With DFT-HSE06, we obtain for CdCr2GeO6 (space group R3, no. 146) (remark: doubtful) a directional harmonic mean hole mass ⟨1/m_h*⟩⁻¹ of 4.235 m₀. With DFT-r2SCAN, we obtain for AgCuSnTe3 (space group P21/m, no. 11) a D(E) averaged from about 0.4 eV below to about 0.4 eV above E_F of 0.446 states/eV per atom. With DFT-PBEsol, we obtain for Co3Ga (space group Fm-3m, no. 225) a compression modulus of 213 GPa. Calculations on ScPt2Cd (space group P4/mmm, no. 123) with r2SCAN+SOC yield a calculated VBM–CBM gap of 0.00 eV. Calculations on V11Co (space group Immm) (+1.2% uniaxial strain along [001]) with MEAM (force field) yield a cell volume per atom of 13.5 Å^3/atom. With DFT-r2SCAN, we obtain for Ru2Ni3Al3Si2 (space group Amm2, no. 38) (+2% biaxial strain in the (001) plane) a unit-cell parameter a of 2.981 Å, a unit-cell edge length b of 4.122 Å, a lattice parameter c of 19.98 Å, a ρ_calc of 6.972 g/cm³, a mean nearest-neighbor separation of 2.447 Å and a minimum first-shell distance around Al of 2.484 Å. With SevenNet-0 (machine-learned potential), we obtain for Sc3InO (space group Pm-3m, no. 221) (+1% uniaxial strain along [111]) a strain energy E_s of 0.401 meV per atom and a σ_uniaxial (tensile > 0) of 0.706 GPa. In experiments on unstrained CoO (Fm-3m), the volume is 9.65 Å³/atom (diffraction). Calculations on cubic CoO (space group Fm-3m, no. 225) (+1.6% biaxial strain in the (110) plane) with DFT-PBEsol (remark: not the ground state) yield a cell volume per atom of 9.0 Å^3/atom.